Computed values

Compound & Symmetry & experiment & Theory & Volume [Å³/atom] \\
\hline
In$_2$BiCsBr$_6$ & R3, no. 146 & - & WC & 40.3 \\
scandium vanadate & Cmcm, no. 63 & ScVO4 (I41/amd): volume = 11.79 Å³/atom (296 K, diffraction) & PBEsol & 13.0 \\